| formula | space group | system | functional | remark | result | measured |
|---|---|---|---|---|---|---|
| anatase TiO2 | I41/amd | -1% biaxial strain in the (100) plane | PET-MAD-S 1.6 (machine-learned potential) | - | mean κ_lat (T = 300 K) 8.464 W m-1 K-1; lattice contribution to the thermal conductivity normal to the c axis at 300 K 10.12 W m-1 K-1; lattice thermal conductivity κL along c at 300 K 5.150 W m-1 K-1; direction-averaged lattice contribution to the thermal conductivity at 300 K with every element isotopically pure 8.487 W m-1 K-1 | TiO2 (I41/amd): thermal conductivity 13.9 W/(m K) (film, 345 nm, in the basal plane, 295 K, beam-offset time-domain thermoreflectance), thermal conductivity 4.3 W/(m K) (film, 345 nm, along c, 295 K, time-domain thermoreflectance); TiO2 (anatase, I41/amd): thermal conductivity 5.7 W/(m K) (300 nm polycrystalline sputtered film, through-thickness, electrical conductivity below 3 S/m, pulsed light heating thermoreflectance) |
| HfTi5In2 | Cmmm | - | PET-OMAD-S (machine-learned potential) | - | B0 106 GPa | - |
| Cd2SiTe4 | I-42m | - | LDA | - | ΔEf -0.20 eV/atom | - |
| Ag3PS4 | I-42m | - | LDA | doubtful: it includes the strain energy of another functional's geometry | ΔEf -0.21 eV/atom | - |
| ScZr4TaSi4 | P4/m | - | MS1 | - | calculated bandgap 0.00 eV | - |
| KTlS2 | P-6m2 | - | SCAN+rVV10 | - | cell volume per atom 29.4 Å³ per atom | - |
| NiAu4Ag | P4/mmm | - | BEEF-vdW | - | C33 127.5 GPa; C44 46.81 GPa; Poisson's ratio νH in the Hill approximation 0.388; isotropic aggregate VP 3.133 km/s; polycrystalline transverse sound velocity 1.339 km/s; θD^el 174.1 K | - |
| tetragonal KN3 | - | - | r2SCAN | - | calculated density 2.064 g cm⁻³; mean nearest-neighbor separation 1.619 Å; a 6.100 Å; unit-cell parameter c 7.015 Å; average of the 8 shortest interatomic distances from the K site 2.948 Å | density 2.038 g/cm³, a = 6.09, c = 7.056 Å (tetragonal, 298 K) |
| W3Ir5 | Amm2 | on the lattice of V3Ir5 | PBEsol | without LO-TO splitting | ω_max(Γ) 242 cm⁻¹ | - |
| PdCu4As | F-43m | - | r2SCAN-L | - | mean density of states in a window of roughly ±0.2 eV centred on EF 0.448 states/eV per atom | - |
| ZrSe3 | P2_1/m | biaxially strained by +3% in the (001) plane | rVV10 | - | calculated bandgap 0.46 eV | unstrained ZrSe3 (ZrSe3 type, P21/m): optical gap 1.25 eV |
| CuNiO2 | C2/m | - | PBEsol | - | magnetic moment per atom 0.25 Bohr magnetons per atom | - |